HSE06@PBE predicts that ordered Mg₀.₅Cd₀.₅S₀.₅Se₀.₅ [P3m1, No. 156] ((101̄0) plane strained biaxially by -1.6%) has a calculated electronic band gap of 2.21 eV.
DFT-LDA gives ordered Si₀.₅Ge₀.₅ [P3̄m1, No. 164] (remark: without LO-TO splitting) a highest phonon wavenumber at q = 0 (without LO–TO splitting) of 492 cm⁻¹. As measured, Si0.5Ge0.5 (diamond-type random alloy, Fd-3m) has a highest zone-centre phonon of 490 cm⁻¹ (film, 300 K, Raman scattering).